SevenNet-0 (machine-learned potential) predicts that WZ InAs has a Hill shear modulus of 16.25 GPa, a Young's modulus (Voigt–Reuss–Hill average) of 42.90 GPa, an elastic stiffness c11 of 62.61 GPa, an elastic stiffness c12 of 30.43 GPa, an elastic stiffness c13 of 26.93 GPa and an elastic stiffness c33 of 64.33 GPa. As measured, InAs (F-43m) has a shear modulus of 29.5 GPa (isotropic average of measured elastic constants) and a Young's modulus of 76 GPa (polycrystal).
PET-OMat-S (machine-learned potential) predicts that NbCoAl10 [R-3] has a Hill shear modulus of 54.40 GPa, a Young's modulus (Voigt–Reuss–Hill average) of 138.3 GPa, an elastic stiffness c11 of 158.9 GPa, an elastic stiffness c12 of 57.73 GPa, an elastic stiffness c13 of 70.59 GPa and an elastic stiffness c33 of 199.7 GPa.
GGA-PBEsol predicts that InNa2AgO2 [I4mm] (remark: doubtful) has a Hill shear modulus of 13.00 GPa, a Young's modulus (Voigt–Reuss–Hill average) of 35.20 GPa, an elastic stiffness c11 of 79.34 GPa, an elastic stiffness c12 of 14.76 GPa, an elastic stiffness c13 of 27.20 GPa and an elastic stiffness c33 of 64.96 GPa.
GFN1-xTB (tight binding) gives Sn3Si5 [C2/c] a Hill shear modulus of 30.26 GPa, a Young's modulus (Voigt–Reuss–Hill average) of 80.20 GPa, a Poisson's ratio (Voigt–Reuss–Hill average) of 0.325, an empirically estimated Vickers hardness of 4.570 GPa, a polycrystalline longitudinal sound velocity of 5.377 km/s and a polycrystalline transverse sound velocity of 2.738 km/s.
r²SCAN predicts that wurtzite AlN [P63mc] has a Hill shear modulus of 132.4 GPa, a Young's modulus (Voigt–Reuss–Hill average) of 328.7 GPa, a total energy per atom referenced to the zinc-blende (B3) structure of -24.36 meV per atom, a Poisson's ratio (Voigt–Reuss–Hill average) of 0.242 and an empirically estimated Vickers hardness of 19.99 GPa. As measured, it has a shear modulus of 126 GPa (ceramic, hot-pressed), a Young's modulus of 340 GPa (98% AlN ceramic), a Poisson's ratio of 0.25 (hexagonal, ceramic) and a Vickers hardness of 1180 kgf/mm² (ceramic, bulk sintered reference).
MACE-MPA-0 (machine-learned potential) gives AuMn2CoO4 [Pmmm] a Hill shear modulus of 31.28 GPa and a Young's modulus (Voigt–Reuss–Hill average) of 87.32 GPa.
r²SCAN predicts that Sr6N2BiSb [Fm-3m] has a Hill shear modulus of 40.86 GPa, a Young's modulus (Voigt–Reuss–Hill average) of 95.92 GPa, an elastic stiffness c11 of 106.1 GPa, an elastic stiffness c12 of 20.45 GPa and an elastic stiffness c44 of 39.60 GPa.
PET-OMat-S (machine-learned potential) gives Mn4InAlC2 [P-6m2] a Hill shear modulus of 85.07 GPa, a Young's modulus (Voigt–Reuss–Hill average) of 215.6 GPa, an elastic stiffness c11 of 274.3 GPa, an elastic stiffness c12 of 97.28 GPa, an elastic stiffness c13 of 95.90 GPa and an elastic stiffness c33 of 263.1 GPa.